{"compound": "LaB6", "space_group": "Pm-3m", "experiment": "volume 10.26 Å³/atom (diffraction)", "method": "r2SCAN+D4", "average volume per atom [Å³/atom]": 10.1}
{"compound": "tetragonal BaFeSi₄O₁₀", "space_group": "P4/ncc", "method": "r2SCAN+D4", "computed minimum direct energy gap [eV]": 2.10}
{"compound": "monoclinic Pb₂Nb₂O₃(SeO₃)₄", "space_group": "C2/c", "method": "r2SCAN+D3", "lattice constant a [angstrom]": 26.584, "b lattice parameter [angstrom]": 6.996, "c lattice constant [angstrom]": 7.663, "lattice angle β [deg]": 94.30}
{"compound": "tetragonal RuIn₃", "space_group": "P4₂/mnm", "system": "on the r2SCAN structure", "method": "HSE06 with spin-orbit coupling", "computed E_gap [eV]": 0.56}